HSE06@PBE run on calcium fluoride (CaF2) (Fm-3m, #225), (111)-oriented surface, 9.2 Å film finished: calculated direct band gap = 9.055 eV; vs observed: bulk CaF2 (fluorite, Fm-3m): smallest direct gap 11.7 eV (single crystal, Γ15-Γ1 interband transition, above exciton peak, reflection spectra)
HSEsol run on Sn2Sb2Te5 (Cm, #8), (010)-oriented surface, 6.2 Å film finished: calculated direct band gap = 0.830 eV
HSE06@PBE run on 1T-tin diselenide finished: calculated direct band gap = 1.449 eV; vs observed: smallest direct gap 1.62 eV (optical measurement)
HSE06@PBE run on 4H-CdI2 (P63mc), sheet, 1 layer finished: calculated direct band gap = 3.543 eV; vs observed: CdI2 (P63mc): smallest direct gap 3.8 eV (at an unstated temperature, by optical reflectivity, on a single crystal)
HSE06@PBE run on BaCd2P2 (P-3m1, #164), (11-20)-oriented surface, 8.9 Å film finished: calculated direct band gap = 1.346 eV; vs observed: bulk BaCd2P2 (P-3m1): band gap 1.46 eV (powder, photoluminescence)
PBEsol run on TlVC2 (R3m, #160), (11-20)-oriented surface, 7.0 Å film finished: calculated direct band gap = 0.439 eV
HSE06 run on titanium dioxide (TiO2) (Pnma, #62) finished: calculated direct band gap = 4.688 eV; vs observed: TiO2 (anatase, I41/amd): smallest direct gap 3.5 eV
r2SCAN run on Ga5P2As3 (Imm2), (100) surface, 5.9 Å film finished: calculated direct band gap = 0.859 eV; vs observed: bulk GaAs0.6P0.4 (alloy, F-43m): band gap 1.91 eV (300 K)
LDA run on In3Ga2P3As2 (Imm2, #44) finished: calculated direct band gap = 0.361 eV
r2SCAN run on antifluorite Li2S (Fm-3m), (110) surface, 8.1 Å film finished: calculated direct band gap = 4.198 eV
HSE06@PBE run on AlBN2 (Cm, #8), (010)-oriented surface, 5.4 Å film finished: calculated direct band gap = 3.493 eV
r2SCAN run on Cs2SnI6 (Fm-3m) finished: calculated direct band gap = 0.455 eV
rVV10 run on ZnCd3Se4 (I-42m, #121), 2D sheet, 1 layer finished: calculated direct band gap = 1.851 eV
HSE06@PBE run on Ge2N2O (Cmc2_1, #36), (110)-oriented surface, 9.8 Å film finished: calculated direct band gap = 3.488 eV
HSE03 run on half-Heusler TiNiSi finished: calculated direct band gap = 1.587 eV
PBE0@PBE run on wurtzite aluminum arsenide, (11-20)-oriented surface, 4.0 Å film finished: calculated direct band gap = 3.540 eV; vs observed: bulk AlAs (F-43m): smallest direct gap 2.9 eV (300 K)
r2SCAN run on YSc3InN5 (Imm2), (010) surface, 6.9 Å film finished: calculated direct band gap = 1.232 eV
PBE+D3(BJ) run on WMoSe4 (Cc, #9) finished: calculated direct band gap = 0.992 eV; vs observed: WMoSe4 (alloy, P63/mmc): smallest direct gap 1.56 eV (optical absorption at room temperature)
PBE0@PBE run on CdZn3O4 (Cm, #8), (010)-oriented surface, 5.0 Å film finished: calculated direct band gap = 3.638 eV; vs observed: CdZn3O4 (alloy, P63mc): band gap 2.46 eV (film, near-band-edge luminescence)
RPBE run on TlBiTe2 (R-3m), (10-10) surface, 6.6 Å film finished: calculated direct band gap = 0.196 eV
HSE06@PBE run on InGa3Se4 (Cm) finished: calculated direct band gap = 1.217 eV
HSE06@PBE run on lanthanum aluminate (LaAlO3) (I4/mcm, #140) finished: calculated direct band gap = 5.352 eV; vs observed: LaAlO3 (R-3c): band gap 5.6 eV (single crystal, optical measurement)
PBE+D3(BJ) run on BiSbSe2Te (R3m, #160), 2D sheet, 1 layer finished: calculated direct band gap = 1.205 eV; vs observed: bulk BiSbSe2Te (alloy, R-3m): band gap 0.26 eV (5 K, onset of infrared transmittance)
PBE run on chalcopyrite CuInS2 (I-42d), (110) surface, 5.9 Å film finished: calculated direct band gap = 0.896 eV; vs observed: bulk CuInS2 (chalcopyrite, I-42d): band gap 1.55 eV
PBE0@PBE run on SnGeS2 (Pmc2_1, #26), 2D sheet, 2 layers finished: calculated direct band gap = 2.395 eV
HSE06@PBE run on Cs2NaBr3 (P-3m1, #164), (11-20)-oriented surface, 4.7 Å film finished: calculated direct band gap = 5.166 eV
LDA run on InAlPAs (R3m, #160), (11-20)-oriented surface, 6.1 Å film finished: calculated direct band gap = 0.515 eV
LDA run on germanium carbide (GeC) (P6_3/mmc, #194), 2D sheet, 2 layers finished: calculated direct band gap = 1.154 eV
HSE06@PBE run on LiAgF4 (P2_1/c, #14), (001)-oriented surface, 4.0 Å film finished: calculated direct band gap = 3.755 eV
HSE06 run on CoIrCl6 (C2, #5) finished: calculated direct band gap = 2.426 eV
HSE06@PBE run on InGa2N3 (Cmc21) finished: calculated direct band gap = 2.164 eV
PBEsol run on zinc-blende MgSe (F-43m), (110) surface, 10.5 Å film finished: calculated direct band gap = 2.711 eV; vs observed: bulk MgSe (zinc blende, F-43m): band gap 4.05 eV (300 K)